Calculated properties

With r²SCAN+D3(BJ), we obtain for TaPtSe4 [P2/m] a mean distance from the Se site to its 3 nearest neighbours of 2.566 Å. With PET-OMat-S (machine-learned potential), we obtain for orthorhombic Ti2NbVSi4 [Pmm2] a formation energy of -0.40 eV per atom. With r2SCAN, we obtain for tetragonal NaLaBiI [P4/mmm] a volume of 35.9 Å³ per atom. With PBEsol, we obtain for monoclinic Nb2TiMoO8 [Cm] (remark: not the ground state) a density of 5.032 g/cm³, a mean distance to the nearest neighbour of 1.913 Å, a lattice constant a of 12.09 Å, a lattice constant b of 4.007 Å, a lattice constant c of 6.528 Å and a β of the conventional cell of 107.2 °. With PBE, we obtain for monoclinic BiSbS3 [C2] (biaxially strained by +2.4% in the (100) plane) a volume of 29.8 Å³ per atom. With PET-OMat-S (machine-learned potential), we obtain for rhombohedral PtNi3Ge4 [R3] (remark: without LO-TO splitting) a highest zone-center phonon of 210 cm⁻¹. Calculations on SnGe3O8 [P2] (+1% uniaxial strain along [001]) with PBEsol yield an energy relative to the unstrained cell of 0.857 meV/atom and a uniaxial stress, positive in tension of 2.983 GPa. With PBEsol, we obtain for orthorhombic In3N2As [Imm2] (biaxially strained by -2% in the (001) plane) a lattice constant a of 3.659 Å, a lattice constant b of 11.14 Å, a lattice constant c of 5.493 Å, a density of 6.638 g/cm³, a mean distance to the nearest neighbour of 2.233 Å and a shortest distance from As to its first shell of neighbours of 2.579 Å. Calculations on hexagonal RhCo [P-6m2] with PBE yield a mean Fermi velocity of 3.523 10⁵ m/s, a spin polarisation near the Fermi level of -20.66 %, a shear modulus (Hill average) of 111.3 GPa, a Young's modulus (Hill average) of 285.2 GPa, an elastic constant C11 of 383.3 GPa and an elastic constant C12 of 148.1 GPa. With r²SCAN+rVV10, we obtain for orthorhombic Ti3ZrO8 [Pmm2] (remark: doubtful: it includes the strain energy of another functional's geometry) a formation energy of -3.39 eV per atom. Calculations on a sheet of PbSnS2 (+1.5% biaxial strain in its plane) with PET-MAD-S 1.6 (machine-learned potential) yield an energy relative to the unstrained cell of 2.637 meV/atom and a mean in-plane stress, positive in tension of 0.611 N/m. Calculations on KNaBr2 [P-3m1] with PET-OMAD-S (machine-learned potential) yield a volume of 30.4 Å³ per atom. Calculations on tetragonal GaCo6InN2 [P4/mmm] with PBEsol yield a formation energy of -0.22 eV per atom. With PBEsol, we obtain for rhombohedral MgSiN2 [R-3m] a lowest optical phonon at the zone centre (negative if imaginary) of 283.6 cm⁻¹, a mean electronic relative permittivity of 5.141, a long-wavelength refractive index (mean over directions) of 2.267 and a birefringence (extraordinary less ordinary index) of -0.076. With PBE, we obtain for rhombohedral CdHgAsI [R3m] (biaxially strained by -2% in the (0001) plane) a volume of 36.6 Å³ per atom. With PBEsol, we obtain for rhombohedral Pb3ZnSe4 [R-3m] (pressure: 6 GPa) a lattice constant a of 4.033 Å, a lattice constant c of 40.20 Å, a density of 8.823 g/cm³, a mean distance to the nearest neighbour of 2.832 Å and a mean distance from the Se site to its 6 nearest neighbours of 2.874 Å. Experiment gives BiTe (Fm-3m) a = 6.47 Å (halite, 298 K). Experiment gives BiTe (tsumoite, hexagonal, P-3m1) a density of 8.16 g/cm³. Calculations on BiTe [Fm-3m] with PBE+D3(BJ) yield a density of 8.499 g/cm³, a mean distance to the nearest neighbour of 3.204 Å, a lattice constant a of 6.407 Å and a shortest distance from Bi to another atom of 3.204 Å. With PET-MAD-S 1.6 (machine-learned potential), we obtain for tetragonal BaCdBiF [P4/nmm] (ε = +2% along [001], all other strain components zero) an energy relative to the unstrained cell of 1.326 meV/atom and a uniaxial stress, positive in tension of 0.791 GPa. Calculations on orthorhombic Zn6SeSTe4 [C222] with MS2 yield a theoretical band gap of 1.32 eV. In the lab, GeF2 (P212121) shows a = 4.682, b = 5.158, c = 8.312 Å (diffraction, on the paper's own axes). In the lab, unstrained GeF2 (orthorhombic, P212121) shows a density of 3.64 g/cm³ (298 K). With rev-vdW-DF2, we obtain for orthorhombic GeF2 [P212121] (biaxially strained by +1% in the (100) plane) a lattice constant a of 4.515 Å, a lattice constant b of 5.245 Å, a lattice constant c of 8.037 Å, a density of 3.861 g/cm³, a mean distance to the nearest neighbour of 1.906 Å and a shortest distance from F to its first shell of neighbours of 1.898 Å. In the lab, PbSe (Fm-3m) shows a bulk modulus of 48.5 GPa. Calculations on PbSe [I4/mmm] with rVV10 yield a bulk modulus of 49 GPa. With PBEsol, we obtain for rhombohedral SnSi6Ge7 [R3] (biaxially strained by +0.8% in the (0001) plane) (remark: doubtful: the result may have an error that comes from the set-up or the analysis) a hole mass (harmonic mean over directions) of 0.126 m_e. With r²SCAN+D3(BJ), we obtain for orthorhombic SiSe2 [Ibam] (biaxially strained by +1% in the (100) plane) a longest distance from Si to its first shell of neighbours of 2.284 Å and a strain normal to the (100) plane of -0.648 %. With MACE-MPA-0 (machine-learned potential), we obtain for trigonal Cd6SSe4Te [P3m1] an elastic constant C44 of 11.67 GPa, a Poisson's ratio (Hill average) of 0.347, a longitudinal speed of sound in a polycrystal of 3.321 km/s, a transverse speed of sound in a polycrystal of 1.609 km/s and an elastic Debye temperature of 172.0 K. With MACE-MPA-0 (machine-learned potential), we obtain for rhombohedral CoNi4Si10 [R-3m] (ε = +2% along [0001], all other strain components zero) an energy relative to the unstrained cell of 3.999 meV/atom and a uniaxial stress, positive in tension of 4.619 GPa. With PBE+D3(BJ), we obtain for 2H-WSe2 [P63/mmc] (at 1.5 GPa) a lowest optical phonon at the zone centre (negative if imaginary) of 30.88 cm⁻¹ and a mean electronic relative permittivity of 13.53. Calculations on orthorhombic Nb3Ni2Al7 [Fmmm] with PBEsol yield a density of states within about 0.4 eV of the Fermi level of 0.912 states/eV per atom. Calculations on monoclinic ZrTiN2 [P2/m] with PBE yield a density of states within about 0.4 eV of the Fermi level of 0.395 states/eV per atom. Calculations on monoclinic In3Ga2AlP6 [Cm] (uniaxially strained by +1% along [100]) with r2SCAN yield a lattice constant a of 13.50 Å, a lattice constant b of 4.011 Å, a lattice constant c of 11.34 Å, a density of 4.176 g/cm³, a mean distance to the nearest neighbour of 2.415 Å and a shortest distance from Ga to its first shell of neighbours of 2.364 Å. With PBE, we obtain for tetragonal SrPbTi2O6 [I4mm] (uniaxially strained by -0.75% along [100]) an energy relative to the unstrained cell of -0.095 meV/atom and a uniaxial stress, positive in tension of -0.267 GPa. Measurements on unstrained Nb2O5 (C2/m) find a volume of 14.64 Å³/atom (diffraction). Calculations on R-Nb2O5 [C2/m] (+2% uniaxial strain along [100]) with PBEsol yield a volume of 14.0 Å³ per atom. Calculations on hexagonal Ge2SiC [P-6m2] (pressure: 1 GPa) with r²SCAN+D3(BJ) yield a lattice constant a of 3.649 Å, a lattice constant c of 7.139 Å, a density of 3.738 g/cm³, a mean distance to the nearest neighbour of 2.107 Å, a shortest distance from Ge to its first shell of neighbours of 2.107 Å and a longest distance from Ge to its first shell of neighbours of 2.107 Å.